DFT results

In the lab, HgSe (F-43m) shows a Poisson's ratio of 0.361 (isotropic average of measured elastic constants) and a Debye temperature of 151 K (from elastic constants, 10 MHz pulse-echo elastic constants). According to r²SCAN, wurtzite HgSe (space group P63mc) has an elastic stiffness coefficient c44 of 11.24 GPa, a polycrystalline Poisson's ratio ν (Hill average) of 0.377, a v_L (polycrystal) of 2.938 km/s, an isotropic aggregate V_S of 1.304 km/s and a Θ_D (elastic) of 141.4 K.
According to PET-OMat-S (machine-learned potential), tetragonal Ga4Rh5Fe (space group P4/mmm, #123) has an elastic stiffness coefficient c44 of 76.98 GPa, a polycrystalline Poisson's ratio ν (Hill average) of 0.338, a v_L (polycrystal) of 5.097 km/s, an isotropic aggregate V_S of 2.522 km/s and a Θ_D (elastic) of 350.5 K.
According to MACE-MPA-0 (machine-learned potential), tetragonal Ni4CaSb2 (space group P42/mnm, #136) has an elastic stiffness coefficient c44 of 50.92 GPa, a polycrystalline Poisson's ratio ν (Hill average) of 0.341, a v_L (polycrystal) of 4.567 km/s, an isotropic aggregate V_S of 2.241 km/s and a Θ_D (elastic) of 294.8 K.
According to PET-OMat-S (machine-learned potential), tetragonal NiMoTiHf (space group P4mm, #99) has an elastic stiffness coefficient c44 of 33.99 GPa, a polycrystalline Poisson's ratio ν (Hill average) of 0.365, a v_L (polycrystal) of 4.652 km/s, an isotropic aggregate V_S of 2.146 km/s and a Θ_D (elastic) of 285.8 K.
At the PET-OMat-S (machine-learned potential) level, Ti2VC (space group P63/mmc) shows an elastic stiffness coefficient c44 of 33.50 GPa, a polycrystalline Poisson's ratio ν (Hill average) of 0.311, a v_L (polycrystal) of 6.712 km/s, an isotropic aggregate V_S of 3.514 km/s and a Θ_D (elastic) of 492.8 K.
At the PET-OMat-S (machine-learned potential) level, tetragonal B2Si2Ge2AsP (space group P-4, #81) shows an elastic stiffness coefficient c44 of 92.14 GPa, a highest phonon frequency at q = 0 for the cell used in the calculation of 716.4 cm-1, a formation energy referenced to the P-4 phases of BSiGeAs and BSiGeP of 5.509 meV atom⁻¹, a polycrystalline Poisson's ratio ν (Hill average) of 0.200, a Vickers hardness (empirical model) of 11.56 GPa and a v_L (polycrystal) of 7.089 km/s.
According to MACE-MPA-0 (machine-learned potential), rhombohedral ZnCuBa2 (space group R3m, #160) has an elastic stiffness coefficient c44 of 4.25 GPa, a polycrystalline Poisson's ratio ν (Hill average) of 0.265, a v_L (polycrystal) of 2.249 km/s, an isotropic aggregate V_S of 1.271 km/s and a Θ_D (elastic) of 124.6 K.
At the PET-MAD-S 1.6 (machine-learned potential) level, hexagonal Ga5IrSc3 (space group P-62m, #189) shows an elastic stiffness coefficient c44 of 76.46 GPa, a polycrystalline Poisson's ratio ν (Hill average) of 0.225, a v_L (polycrystal) of 5.059 km/s, an isotropic aggregate V_S of 3.013 km/s and a Θ_D (elastic) of 384.2 K.
At the PET-OMat-S (machine-learned potential) level, trigonal Cd3BeMg2Te6 (space group P3m1, #156) shows an elastic stiffness coefficient c44 of 12.17 GPa and a polycrystalline Poisson's ratio ν (Hill average) of 0.338.
According to GGA-PBEsol, Cs2SrMgBr6 (space group Fm-3m) has an elastic stiffness coefficient c44 of 7.83 GPa and a polycrystalline Poisson's ratio ν (Hill average) of 0.294.
According to GGA-PBEsol, cubic AlCuIrHf (space group F-43m, #216) has an elastic stiffness coefficient c44 of 61.84 GPa, a polycrystalline Poisson's ratio ν (Hill average) of 0.398, a v_L (polycrystal) of 4.369 km/s, an isotropic aggregate V_S of 1.796 km/s and a Θ_D (elastic) of 244.8 K.
At the PET-MAD-S 1.6 (machine-learned potential) level, tetragonal InAu5Ca4 (space group P4/mmm, #123) shows an elastic stiffness coefficient c44 of 21.73 GPa, a polycrystalline Poisson's ratio ν (Hill average) of 0.332, a v_L (polycrystal) of 3.001 km/s, an isotropic aggregate V_S of 1.504 km/s and a Θ_D (elastic) of 176.8 K.
At the MACE-MPA-0 (machine-learned potential) level, tetragonal Ba2Ca2SbBiS (space group I4mm, #107) shows an elastic stiffness coefficient c44 of 12.77 GPa, a polycrystalline Poisson's ratio ν (Hill average) of 0.224, a v_L (polycrystal) of 3.455 km/s, an isotropic aggregate V_S of 2.060 km/s and a Θ_D (elastic) of 204.5 K.
At the MACE-MPA-0 (machine-learned potential) level, rhombohedral GaPdSrBa (space group R3m, #160) shows an elastic stiffness coefficient c44 of 4.90 GPa, a polycrystalline Poisson's ratio ν (Hill average) of 0.302, a v_L (polycrystal) of 2.376 km/s, an isotropic aggregate V_S of 1.266 km/s and a Θ_D (elastic) of 126.8 K.
According to SevenNet-0 (machine-learned potential), rhombohedral AgPtPdIrO6 (space group R3, #146) has an elastic stiffness coefficient c44 of 36.07 GPa, a highest phonon frequency at q = 0 for the cell used in the calculation of 529.3 cm-1, a formation energy referenced to the R3 phases of IrPt2AgO6 and IrPd2AgO6 of 1.912 meV atom⁻¹, a polycrystalline Poisson's ratio ν (Hill average) of 0.412, a v_L (polycrystal) of 4.221 km/s and an isotropic aggregate V_S of 1.633 km/s.
According to MACE-MPA-0 (machine-learned potential), tetragonal Co3Ru5Ge2Si6 (space group P4mm, #99) has an elastic stiffness coefficient c44 of 68.36 GPa and a polycrystalline Poisson's ratio ν (Hill average) of 0.357.